Relaxed structures from a DFT study of Pt on Li's site in LiNbO3 (R3c)

They can include metastable forms and reference structures, such as a clean host or a free molecule. Learned potentials proposed many of the starting structures, and made any amorphous part.

A periodic cell (Li15Nb16O48Pt, charge -2, net moment 1 μB), relaxed in DD-RSH-CAM with forces of up to 0.22 eV/Å left:
80
Lattice="-5.1376 -8.8986 0 -10.2753 0 0 -5.1376 -2.9662 -9.2559" pbc="T T T"
Li -15.491 -11.812 -9.244
Nb -18.105 -10.368 -8.627
Nb -15.358 -5.902 -8.58
Nb -12.838 -10.401 -8.513
Nb -10.266 -5.955 -8.542
O -14.498 -10.594 -7.667
O -14.391 -7.221 -7.662
O -11.904 -6.171 -7.678
O -6.762 -6.153 -7.653
O -9.685 -4.426 -7.666
O -11.837 -2.711 -7.676
O -12.212 -8.879 -7.649
O -17.393 -8.838 -7.624
O -9.292 -7.224 -7.624
O -14.825 -4.429 -7.544
O -6.774 -2.751 -7.514
O -9.244 -10.504 -7.371
Li -15.432 -8.904 -6.992
Li -12.842 -4.424 -6.975
Li -10.27 -8.867 -6.856
Li -7.722 -4.458 -6.927
Nb -7.636 -7.44 -6.319
Nb -10.313 -2.929 -6.262
Nb -12.859 -7.411 -6.239
Nb -5.109 -2.94 -6.247
O -13.848 -8.728 -5.38
O -16.341 -7.655 -5.355
O -13.451 -5.899 -5.362
O -11.314 -4.243 -5.377
O -8.705 -3.191 -5.361
O -16.031 -10.321 -5.338
O -10.905 -10.329 -5.276
O -8.72 -8.647 -5.29
O -11.237 -7.635 -5.337
O -8.319 -5.893 -5.35
O -6.163 -4.208 -5.274
O -13.793 -3.22 -5.287
Li -7.716 -1.511 -4.711
Li -7.694 -10.346 -4.649
Li -15.404 -5.924 -4.631
Li -10.273 -5.933 -4.622
Nb -10.232 -8.917 -3.952
Nb -7.692 -4.548 -4.004
Nb -15.394 -8.876 -3.911
Nb -12.83 -4.427 -3.929
O -14.706 -7.289 -3.22
O -11.833 -5.744 -3.086
O -6.646 -5.748 -3.068
O -9.242 -1.283 -3.072
O -11.882 -9.139 -3.015
O -6.75 -9.108 -3.038
O -9.67 -7.395 -2.988
O -9.335 -4.696 -3.021
O -4.177 -4.679 -3.01
O -7.121 -2.992 -2.98
O -12.215 -2.929 -3.038
O -4.111 -1.309 -3.026
Li -12.7 -7.404 -2.45
Li -7.71 -7.381 -2.382
Li -10.258 -3 -2.312
Li -5.119 -3.036 -2.34
Nb -7.588 -1.585 -1.732
Nb -5.032 -5.952 -1.619
Nb -10.268 -5.909 -1.605
Nb -2.596 -1.485 -1.589
O -6.47 -7.109 -0.843
O -8.355 -8.906 -0.667
O -11.318 -7.184 -0.727
O -13.642 -5.923 -0.719
O -5.719 -4.48 -0.686
O -10.892 -4.384 -0.715
O -3.577 -2.795 -0.713
O -8.741 -2.713 -0.676
O -11.265 -1.78 -0.731
O -6.037 -1.773 -0.745
O -13.301 -8.948 -0.637
Pt -15.189 -8.32 -0.648
O -8.733 -6.119 -0.632
Li -7.697 -4.476 -0.009
Li -12.748 -4.382 -0.021

A periodic cell (Li15Nb16O48Pt, charge +7, net moment 4 μB), relaxed in DD-RSH-CAM with forces of up to 0.24 eV/Å left:
80
Lattice="-5.1376 -8.8986 0 -10.2753 0 0 -5.1376 -2.9662 -9.2559" pbc="T T T"
Pt -5.142 -2.952 -8.935
Nb -17.793 -10.27 -8.55
Nb -15.392 -6.131 -8.574
Nb -10.3 -6.039 -8.581
Nb -13.054 -10.279 -8.533
O -9.376 -10.638 -7.709
O -12.233 -8.911 -7.667
O -9.217 -7.212 -7.672
O -11.88 -6.212 -7.663
O -6.71 -6.158 -7.678
O -9.646 -4.402 -7.697
O -14.802 -4.342 -7.717
O -11.853 -2.78 -7.705
O -6.651 -2.8 -7.707
O -17.289 -8.85 -7.574
O -14.366 -7.256 -7.619
O -14.545 -10.539 -7.532
Li -12.844 -4.451 -7.07
Li -7.632 -4.534 -7.071
Li -10.303 -8.879 -7.024
Li -15.347 -8.784 -6.828
Nb -10.153 -3.163 -6.368
Nb -7.732 -7.464 -6.198
Nb -12.86 -7.374 -6.185
Nb -5.146 -2.957 -6.04
O -8.652 -3.242 -5.357
O -16.132 -10.417 -5.253
O -10.956 -10.349 -5.269
O -13.893 -8.671 -5.34
O -8.749 -8.701 -5.339
O -16.368 -7.717 -5.32
O -11.209 -7.64 -5.306
O -13.436 -5.87 -5.335
O -8.302 -5.902 -5.31
O -11.271 -4.256 -5.329
O -6.11 -4.309 -5.282
O -13.778 -3.144 -5.27
Li -12.973 -10.389 -4.814
Li -15.358 -5.972 -4.827
Li -7.773 -10.3 -4.708
Li -10.263 -5.953 -4.704
Nb -12.689 -4.347 -3.959
Nb -10.421 -8.809 -3.949
Nb -7.692 -4.618 -3.945
Nb -15.402 -8.834 -3.848
O -9.279 -1.309 -3.067
O -11.951 -9.087 -2.958
O -6.747 -9.086 -2.964
O -9.707 -7.376 -2.995
O -14.743 -7.349 -2.966
O -6.682 -5.79 -2.957
O -11.812 -5.685 -3.003
O -9.299 -4.723 -2.999
O -4.141 -4.597 -3.008
O -7.062 -2.986 -3.041
O -12.167 -2.874 -2.994
O -4.178 -1.274 -3.035
Li -7.784 -7.422 -2.482
Li -12.781 -7.329 -2.48
Li -10.214 -3.008 -2.521
Li -5.132 -2.927 -2.379
Nb -4.927 -5.752 -1.792
Nb -7.646 -1.722 -1.808
Nb -2.811 -1.396 -1.769
Nb -10.276 -5.918 -1.676
O -8.29 -8.823 -0.697
O -11.335 -7.217 -0.729
O -13.793 -6.192 -0.692
O -8.659 -6.19 -0.685
O -10.873 -4.378 -0.717
O -5.724 -4.44 -0.7
O -8.798 -2.717 -0.747
O -3.566 -2.72 -0.74
O -6.15 -1.751 -0.738
O -13.712 -8.923 -0.619
O -5.976 -7.381 -0.596
O -11.175 -1.457 -0.598
Li -5.234 -0.101 -0.142
Li -7.627 -4.467 -0.024
Li -2.584 -4.323 -0.028

A periodic cell (Li15Nb16O48Pt, atomic moments summing to 0.9 μB), relaxed in r2SCAN with forces of up to 0.21 eV/Å left:
80
Lattice="-5.1376 -8.8986 0 -10.2753 0 0 -5.1376 -2.9662 -9.2559" pbc="T T T"
Li -12.825 -7.457 -9.248
Li -7.672 -7.383 -9.199
Li -10.373 -2.961 -9.227
Nb -12.888 -10.396 -8.59
Nb -18.014 -10.385 -8.543
Nb -15.37 -5.95 -8.5
Nb -10.266 -5.911 -8.525
O -17.309 -8.848 -7.659
O -14.412 -7.364 -7.653
O -9.282 -7.291 -7.658
O -6.741 -2.898 -7.668
O -11.854 -2.835 -7.662
O -14.535 -10.542 -7.643
O -9.378 -10.534 -7.62
O -12.206 -8.885 -7.642
O -11.943 -6.132 -7.649
O -6.793 -6.111 -7.648
O -9.589 -4.382 -7.635
O -14.676 -4.48 -7.544
Li -10.302 -8.901 -6.951
Li -15.437 -8.902 -6.93
Li -12.811 -4.457 -6.923
Li -7.709 -4.481 -6.89
Nb -12.859 -7.432 -6.229
Nb -7.707 -7.427 -6.23
Nb -5.123 -2.977 -6.248
Nb -10.271 -2.934 -6.235
O -11.16 -7.618 -5.367
O -11.268 -4.332 -5.362
O -13.73 -3.14 -5.359
O -16.102 -10.319 -5.331
O -10.961 -10.343 -5.345
O -13.836 -8.789 -5.318
O -8.687 -8.785 -5.35
O -16.298 -7.594 -5.35
O -13.526 -5.898 -5.333
O -8.384 -5.875 -5.347
O -6.143 -4.311 -5.346
O -8.61 -3.134 -5.34
Li -5.148 -5.915 -4.667
Li -10.259 -5.952 -4.619
Li -7.701 -1.494 -4.596
Li -2.577 -1.487 -4.616
Nb -12.789 -4.428 -3.953
Nb -15.397 -8.873 -3.906
Nb -10.297 -8.898 -3.94
Nb -7.714 -4.443 -3.915
O -6.841 -9.033 -3.072
O -9.599 -7.356 -3.083
O -4.246 -4.558 -3.076
O -12.193 -2.884 -3.074
O -11.949 -9.086 -3.04
O -14.73 -7.335 -3.018
O -11.857 -5.807 -3.031
O -6.7 -5.784 -3.039
O -9.39 -4.63 -3.033
O -7.035 -2.892 -3.036
O -9.306 -1.359 -3.011
O -4.132 -1.359 -3.034
Li -7.744 -7.334 -2.389
Li -10.298 -2.991 -2.36
Li -12.828 -7.431 -2.29
Li -5.158 -2.903 -2.325
Nb -5.042 -5.775 -1.668
Nb -10.3 -5.963 -1.596
Nb -7.708 -1.503 -1.584
Nb -2.643 -1.414 -1.606
O -11.142 -2.048 -0.846
O -13.507 -8.834 -0.733
O -8.615 -8.814 -0.741
O -11.293 -7.328 -0.739
O -13.705 -6.075 -0.724
O -8.588 -6.134 -0.744
O -5.808 -4.31 -0.749
O -8.649 -2.87 -0.673
O -3.545 -2.806 -0.682
O -6.034 -1.649 -0.702
Pt -5.742 -8.996 -0.557
O -6.1 -7.038 -0.637
O -10.942 -4.516 -0.627
